[r²SCAN] LiBeGe14Bi in F-43m, No. 216: bulk elastic modulus = 64 GPa
[r²SCAN] ordered Mg0.25Zn0.75O in Pm-3m, No. 221: bulk elastic modulus = 186 GPa
[r²SCAN] PbK4O4 in P-1, No. 2: bulk elastic modulus = 35 GPa
[r2SCAN+U] Sc2Fe2CoO7 in P6_3mc, No. 186: bulk elastic modulus = 183 GPa
[r2SCAN+rVV10] C5N4 in R3c, No. 161: bulk elastic modulus = 11 GPa [lab value: bulk modulus = 4.4 GPa (equation of state under compression)]
[r2SCAN+rVV10] Sc2O2(SeO3) in P-1: bulk elastic modulus = 54 GPa
[r²SCAN] CuNiV2Si2 in Pmn2_1, No. 31: bulk elastic modulus = 160 GPa
[r²SCAN] Pd5Mn3 in Cmmm, No. 65: bulk elastic modulus = 150 GPa